Calculated properties

orthorhombic BiHgO2Cl (Cmcm); HSE06; calculated smallest valence-to-conduction band separation at the same k-point: 1.74 eV
AgScSn2S6 (C2/m); PBEsol; mean atomic volume: 22 Å3/atom
LiAc4AsTe4 (R-3m); r2SCAN; mean atomic volume: 35 Å3/atom
triclinic Tl(AsF6)F2 (P1); G0W0@r²SCAN; bandgap calculated with G0W0: 5.70 eV
ScF3 (Pm-3m); r2SCAN; formation energy from the elements: -4.3 eV per atom [observed: formation enthalpy -1629 kJ/mol (298.15 K, fluorine calorimetry)]
rhombohedral sodium metagallate (R-3m); PBEsol; net spin moment: 0.0 Bohr magnetons per atom
cubic lanthanum cobaltate (Pm-3m), element: O, temperature: 1200, vacancies: 2; PET-MAD, by classical dynamics (remark: an upper limit); log₁₀ D*(O) (value or upper bound, 1200 K, 2% O vacancies, uMLIP MD): -8.19 cm²/s; log σ_ion (or upper bound) for O from uMLIP MD at T = 1200 K and 2% O-site vacancy concentration: -2.67 S/cm
tetragonal Ni2RhPt2 (I4mm); r2SCAN; ΔE vs. competing phases: 24 meV/atom; density of states at the Fermi energy: 0.95 per eV per atom
Cs3HF2 (I4/mmm); r²SCAN+rVV10; formation energy from the elements: -2.0 eV per atom
orthorhombic MgNiGa2 (Cmcm), (112) slab, nonmagnetic calculation; r2SCAN; E_surf: 1.1 J/m²
trigonal KBe2F5 (P321); r2SCAN; net spin moment: 0.0 Bohr magnetons per atom
rhombohedral Na2BaCe2As4 (R-3m); HSE06; calculated smallest valence-to-conduction band separation at the same k-point: 1.45 eV
Pb6HBr13 (C2/m); r²SCAN+rVV10; mean atomic volume: 29 Å3/atom
monoclinic CdSe2O5 (C2/c); r2SCAN; formation energy from the elements: -1.0 eV per atom [observed: CdSe2O5 (phase not stated): formation enthalpy -828 kJ/mol (298.15 K)]
wurtzite-derived BeCN2; r2SCAN; mean atomic volume: 6 Å3/atom
orthorhombic Ir4ZnB3 (Amm2); r2SCAN; mean atomic volume: 11 Å3/atom [observed: Ir4ZnB3 (Pmmm): volume 11.44 Å³/atom (diffraction)]